Crystal & Symmetry & Case & Functional & Remark & Result & lab value \\
\hline
NbTc2Ge & Fm-3m & (100) surface & r2SCAN meta-GGA & - & surface energy 2.55 J/m² & - \\
LiMoAsO$_4$F$_2$ & P2$_1$2$_1$2 & - & DD-r2SCANH with spin-orbit coupling & - & excess of the least direct gap over the band gap by DD-r2SCANH 0.26 eV & - \\
TaPt$_2$ & Cmcm & - & revTPSS & - & magnetic moment 0.00 μB per atom & - \\
Cs$_2$VSe$_3$(201) & Cmcm & - & r2SCAN meta-GGA & - & surface energy 0.18 J/m² & - \\
Pr$_2$IBrCl$_4$ & Pm & - & HSE06 hybrid DFT & 4f levels left out & computed least direct gap 4.46 eV & - \\
SiS2F12 & P-3 & - & BSE on r2SCAN & - & linear dichroism of the S K edge 2.20 Mb; depth of the S K edge's first peak under the conduction band by the Bethe-Salpeter equation 7.3 eV & - \\
KTl$_3$Mn$_2$Sn$_2$Te$_8$ & P222 & temperature: 300 & r2SCAN+rVV10 & - & share of the heat-carrying phonons' scattering that is by four-phonon collisions at 300 K by the Boltzmann equation in r2SCAN 29.1 %; free path beyond which half of the heat is carried at 300 K by the Boltzmann equation in r2SCAN 7.2 nm & - \\
GeSiO4 & Cmmm & - & HSE06 hybrid DFT & - & volume 8.5 Å³ per atom & - \\
cadmium hafnate (CdHfO$_3$) & Pnma & temperature: 300 & Boltzmann equation in PET-MAD, on a structure that the potential relaxed and DFT didn't & - & share of the lattice thermal conductivity that is tunnelling between modes at 300 K by the Boltzmann equation in a learned potential 12.05 %; share of the heat-carrying phonons' scattering that is by four-phonon collisions at 300 K by the Boltzmann equation in a learned potential 14.3 %; free path beyond which half of the heat is carried at 300 K by the Boltzmann equation in a learned potential 8.9 nm; lattice thermal conductivity along a at 300 K by the Boltzmann equation in a learned potential 3.65 W/(m K); lattice thermal conductivity along b at 300 K by the Boltzmann equation in a learned potential 4.50 W/(m K); lattice thermal conductivity along c at 300 K by the Boltzmann equation in a learned potential 4.41 W/(m K) & - \\
Fe8Co3Ni & P-3m1 & - & r2SCAN meta-GGA & - & magnetic moment 2.37 μB per atom & - \\
orthorhombic MgGeN2 & Pna21 & - & HSE06 hybrid DFT & - & computed band gap 4.14 eV & MgGeN2 (Pna21): band gap = 4.28 eV (film, optical transmittance) \\
Li2PrGaS4 & I-42m & - & r2SCAN meta-GGA & - & density 3.71 g/cm³; energy above competing phases 33 meV/atom & - \\
MgRhGa(10$\bar{1}$2) & P$\bar{3}$m1 & - & r2SCAN meta-GGA & - & work function 3.89 eV & - \\
Cd$_2$Te$_3$O$_8$ & C2/c & temperature: 900, bands: hse06, carriers: electrons, doping: 19 & strained cells' levels (r2SCAN, without spin-orbit coupling) & - & electrons' deformation potential 1.2 eV & - \\
Ti$_2$Ta$_3$ & R$\bar{3}$m & - & r2SCAN+rVV10 & - & shear modulus 44 GPa; Young's modulus 121 GPa & - \\
HoS$_2$ & P$\bar{1}$ & - & r2SCAN meta-GGA & - & bulk modulus 47 GPa & - \\
LaBi3Te6 & C2/m & (010) surface & r2SCAN meta-GGA & - & ionization energy 5.39 eV & - \\
Mg$_3$MnO$_4$ & Pm$\bar{3}$m & double counting: following, kelvin: 600 & PBEsol+DMFT at 600 K, paramagnetic & - & paramagnet's gap by DMFT 3.2 eV; paramagnet's largest lasting local moment along one axis by DMFT 4.81 μB; largest instantaneous local moment along one axis by DMFT 4.83 μB & - \\
La3ZnTiS7 & #173 & gap: HSE06, wavelength: 589, thickness: 30 & r2SCAN with independent particles and HSE06's gap, at long wavelengths & - & long-wave refractive index by independent particles 2.55; long-wave birefringence by independent particles 0.262 & - \\
MgZn2-type PrOs$_2$ & - & - & r2SCAN, from the Fermi surface & - & mean plasma frequency 3.81 eV & - \\
K$_2$C$_8$Br & R$\bar{3}$m & - & r2SCAN, from the optical spectrum & - & plasma energy of the free electrons 3.39 eV & - \\
BaMg$_2$Bi$_2$ & P$\bar{3}$m1 & start: r²SCAN & GW (G0W0@r2SCAN) & - & computed band gap 1.36 eV & - \\
Ag2MgGeTe4 & Pc & - & r2SCAN+rVV10 & - & density 5.44 g/cm³; energy above competing phases 26 meV/atom; cohesive energy 3.07 eV/atom & - \\
tetragonal tantalum oxyphosphate & - & - & r2SCAN meta-GGA & - & lattice thermal conductivity in its best direction at 300 K by the Boltzmann equation in r2SCAN 12.74 W/(m K) & - \\
KAu4Ga6 & I4/mmm & (001) surface, another cut & r2SCAN meta-GGA & - & surface energy 0.59 J/m² & - \\
Sm$_8$Bi$_3$O$_9$ & I$\bar{4}$m2 & - & r2SCAN, for the best-conducting or the mean polarisation & - & energy of the lowest plasmon for the best-conducting or the mean polarisation 2.08 eV & - \\
CaTaSbO$_6$ & P312 & - & HSE06 hybrid DFT & - & volume 13.5 Å³ per atom & - \\
AgCu$_3$O$_2$ & Cmce & temperature: 600, bands: hse06, carriers: holes, doping: 19 & r2SCAN's bands fitted to HSE06's (with spin-orbit coupling) & - & band gap of the bands used, in HSE06 with spin-orbit coupling 1.72 eV & - \\
MnTiO$_4$ & Cmmm & - & r2SCAN meta-GGA & - & largest atomic moment 2.49 μB; magnetisation 0.00 T; lead of parallel spins over the best other order -11 meV per magnetic atom & - \\
3R-MoS2 & R3m & - & vdW-DF3-opt2 & - & computed band gap 0.82 eV & - \\
PaPo$_2$Te$_3$(021) & Cmcm & - & r2SCAN+rVV10 & - & surface energy 0.20 J/m² & - \\
Pt$_2$Ga$_2$Ge & P$\bar{3}$m1 & - & r2SCAN meta-GGA & - & computed band gap 0.00 eV & - \\